First-principles data

According to r2SCAN+rVV10, KNaGa2Se4 (I422) has a net magnetic moment of 0.00 μB per atom.
According to DD-r2SCANH with spin-orbit coupling, orthorhombic CaHfS3 (calcium hafnium sulfide) (Cmcm, orthorhombic) has an excess of the least direct gap over the band gap by DD-r2SCANH of 0.38 eV.
At the r²SCAN level, hexagonal MgAu3 (P63/mmc, hexagonal) shows a resistivity at 300 K of a square wire 8 nm wide in r2SCAN of 16.5 μΩ cm.
According to r²SCAN, tetragonal Li2ZnCl4 (dilithium tetrachlorozincate) (I-42m, tetragonal) (remark: without LO-TO splitting) has a highest zone-center phonon frequency of 351 cm⁻¹. In the lab, Li2ZnCl4 (Fd-3m) shows a highest zone-centre phonon of 291 cm⁻¹ (powder, FT-Raman spectroscopy).